Formula & Space group & Case & experiment & Functional & Remark & Result \\
\hline
K$_{3}$SbO$_{4}$ & P-43n & (001) plane strained biaxially by -3% & - & BLYP+D3 & - & calculated min. direct gap 2.949 eV \\
C$_{4}$H$_{15}$B$_{11}$Br$_{6}$Ge & P-1 & - & - & rVV10 & - & calculated min. direct gap 3.544 eV \\
C8H10N2O6 & P1 & -2.4% uniaxial strain along [100] & - & rVV10 & doubtful: the cell isn't fully relaxed & calculated min. direct gap 2.817 eV \\
β-TaNO & P21/c & - & smallest direct gap 2.67 eV (powder, optical) & DD-PBE0 & - & calculated min. direct gap 3.175 eV \\
Cd$_{2}$SeTe & P-4m2 & uniaxially strained by +3% along [100], zero transverse strain & - & LDA & - & calculated min. direct gap 0.223 eV \\
lead gallium oxide (Pb$_{2}$Ga$_{2}$O$_{5}$) & Immm & constrained to the Pb$_{2}$Al$_{2}$O$_{5}$ lattice & - & evGW0@PBEsol & - & calculated min. direct gap 3.696 eV \\
C$_{22}$H$_{25}$Br$_{2}$NO$_{2}$S$_{2}$Pb & P-1 & - & - & RS-DDH & - & calculated min. direct gap 3.533 eV \\
Cs$_{4}$Sn$_{2}$Cl$_{4}$IBr$_{3}$ & Amm2 & - & - & HSE06 & - & calculated min. direct gap 2.159 eV; harmonic mean of the directional hole effective masses 0.257 m0; median energy of optical transitions 6.956 eV \\
Rb2Al2BiAsH2 & Pm & -2.4% uniaxial strain along [010] & - & N12-SX & - & calculated min. direct gap 2.051 eV \\
NaScAs$_{2}$O$_{7}$ & C2 & (001) plane strained biaxially by +2% & - & MN15-L & - & calculated min. direct gap 4.693 eV \\
SbOCl & P4/nmm & constrained to the SbOBr lattice & - & mTASK & - & calculated min. direct gap 4.327 eV \\
In$_{4}$AlP$_{4}$Sb & Imm2 & under 2 GPa pressure & - & LDA & - & calculated min. direct gap 0.364 eV \\
SbSO & I4/mmm & constrained to the BiSO lattice & - & HSE06 & - & calculated min. direct gap 1.238 eV \\
lanthanum cadmium platinum oxide (La$_{2}$CdPtO$_{6}$) & R-3 & under uniaxial strain of +1.2% in the [1-100] direction & - & TM & - & calculated min. direct gap 1.989 eV \\
CdZnSSe & R3m & constrained to the MgZnSSe lattice & Cd0.5Zn0.5S0.5Se0.5 (wurtzite, P63mc): band gap 2.43 eV (film, 300 K, optical transmission) & r2SCAN & - & calculated min. direct gap 1.860 eV \\
Ga$_{2}$B$_{3}$N$_{5}$ & Cm & +1.5% (010) biaxial strain, out-of-plane dimension fixed & - & GW (G0W0@r2SCAN) & - & calculated min. direct gap 5.043 eV \\